DFT results

- C₄H₁₀N₂O₁₀Zn [C2/c, No. 15]: r²SCAN+rVV10 highest phonon frequency 3395 cm-1, highest longitudinal phonon frequency at gamma 3395 cm-1, mean phonon frequency 1026 cm-1, Debye temperature of the mean phonon frequency 1968 K, widest phonon gap 1499 cm-1, zero point energy 190.7 meV/atom
- Cs₂SeCl₆ (cesium hexachloroselenate) [Fm3̄m, No. 225]: r²SCAN+rVV10 highest phonon frequency 309 cm-1, highest longitudinal phonon frequency at gamma 309 cm-1, mean phonon frequency 134 cm-1, Debye temperature of the mean phonon frequency 257 K, widest phonon gap 65 cm-1, zero point energy 25.0 meV/atom
- KLaP4O12 [P21]: r2SCAN highest phonon frequency 1324 cm-1, highest longitudinal phonon frequency at gamma 1324 cm-1, mean phonon frequency 501 cm-1, Debye temperature of the mean phonon frequency 961 K, widest phonon gap 106 cm-1, zero point energy 93.1 meV/atom
- CsCl-type TiCo: r2SCAN highest phonon frequency 340 cm-1, mean phonon frequency 209 cm-1, Debye temperature of the mean phonon frequency 400 K, widest phonon gap 0 cm-1, zero point energy 38.8 meV/atom, isochoric specific heat at 298 K 0.428 J/(g K) [experiment: Debye temperature = 400 K (from elastic constants, quoted from Siethoff)]
- HfZrON2 [I4mm]: r2SCAN highest phonon frequency 943 cm-1, highest longitudinal phonon frequency at gamma 943 cm-1, mean phonon frequency 373 cm-1, Debye temperature of the mean phonon frequency 715 K, widest phonon gap 0 cm-1, zero point energy 69.3 meV/atom
- MoSeS (molybdenum sulfide selenide) [P6̄m2, No. 187]: r²SCAN+rVV10 highest phonon frequency 461 cm-1, mean phonon frequency 248 cm-1, Debye temperature of the mean phonon frequency 477 K, widest phonon gap 32 cm-1, zero point energy 46.2 meV/atom, isochoric specific heat at 298 K 0.317 J/(g K)
- MgAl₂Si₂ [P3̄m1, No. 164]: r2SCAN (remark: may be too low, without LO-TO splitting) highest phonon frequency 408 cm-1
- KCuF₃ (potassium copper trifluoride) [P4/mbm, No. 127]: r2SCAN highest phonon frequency 558 cm-1, highest longitudinal phonon frequency at gamma 558 cm-1, mean phonon frequency 221 cm-1, Debye temperature of the mean phonon frequency 424 K, widest phonon gap 0 cm-1, zero point energy 41.1 meV/atom
- Cs₂TeO₄ (cesium tellurate) [Pnma, No. 62]: r2SCAN (remark: has imaginary modes) highest phonon frequency 826 cm-1, highest longitudinal phonon frequency at gamma 826 cm-1
- double perovskite Sr₂FeSbO₆ [P2₁/c, No. 14]: r²SCAN+U highest phonon frequency 764 cm-1, mean phonon frequency 316 cm-1, Debye temperature of the mean phonon frequency 606 K, widest phonon gap 73 cm-1, zero point energy 58.8 meV/atom, isochoric specific heat at 298 K 0.447 J/(g K)
- HfVF6 [Fm-3m]: r²SCAN+U (remark: has imaginary modes) highest phonon frequency 661 cm-1
- AgCuInGaTe₄ [I4̄, No. 82]: r²SCAN+rVV10 highest phonon frequency 212 cm-1, highest longitudinal phonon frequency at gamma 212 cm-1, mean phonon frequency 117 cm-1, Debye temperature of the mean phonon frequency 225 K, widest phonon gap 21 cm-1, zero point energy 21.8 meV/atom